Na2TiOS2 (space group No. 14); DFT (r2SCAN); ΔEf -1.95 eV atom⁻¹
MnTaO4 (space group No. 2); hybrid DFT (HSE06); calculated smallest direct band-gap energy Eg,dir 3.03 eV
YPtSn (space group No. 189); DFT (r2SCAN); crystal density 10.30 g/cm3; decomposition energy ΔEd (compound minus competing phases) -154 meV/atom; cohesive energy of the solid 5.54 eV atom⁻¹; DOS at EF 0.30 per eV per atom
SnIrSe (space group No. 14); DFT (r2SCAN); electron DOS mass 2.59 m_0; DOS effective mass md* for holes 0.62 m_0; ⟨mh*⟩ (r²SCAN) 0.40 m_0; minimum CB to CB+1 separation ΔE_min around the CBM 0.42 eV; lightest principal electron mass 1.89 m_0; electron effective mass in the heaviest direction 2.55 m_0
L10-ordered MnGa; DFT (r2SCAN); ΔEf -0.23 eV atom⁻¹
CuAl3As2Te2 (space group P-4m2), elements: metals; hybrid DFT (HSE06); lowest energy change on exchanging the positions of two dissimilar atoms 0.98 eV
Te3SeO8 (space group P-1); r²SCAN+rVV10; volume 14.6 Å3/atom; vs observed: volume = 14.64 Å³/atom (diffraction)
NaCaLaRuO6 (space group Pc); DFT (r2SCAN); shear modulus μ 48 GPa; modulus of elasticity 124 GPa
Sc11Cu4In9 (space group No. 65); DFT (r2SCAN) (remark: the magnetic order is undecided); highest magnetic moment on any atom 0.25 μB; saturation magnetization 0.00 T; magnitude of the spin polarisation P at the Fermi energy 0.00 %; energy by which FM order is favored over the best competing order -3 meV per magnetic atom
Zn2Sb2O7 (space group No. 15); DFT (r2SCAN); crystal density 5.18 g/cm3; decomposition energy ΔEd (compound minus competing phases) 177 meV/atom; cohesive energy of the solid 3.97 eV atom⁻¹
NdCu3Fe4O12 (space group No. 204); r²SCAN+U; crystal density 6.15 g/cm3; decomposition energy ΔEd (compound minus competing phases) 0 meV/atom
KLiMgTe2 (space group No. 10); DFT (r2SCAN); shear modulus μ 15 GPa; modulus of elasticity 37 GPa
DyPt3Si2 (space group No. 74); DFT (r2SCAN) (remark: 4f moments left out; the magnetic order is undecided); net magnetization 0.05 Bohr magnetons per atom
SmBiOS2 (space group No. 129); r²SCAN+rVV10; bulk modulus B0 71 GPa
ordered InAs0.75P0.25 (space group No. 215), Fe interstitial defect (Fe_i); r²SCAN+rVV10, against HSE06's band edges; ionization energy of the deepest defect level, measured from the nearer band edge 0.24 eV
Fe2CuGe2 (space group Pmma), (010) surface; DFT (r2SCAN); work function φ 4.75 eV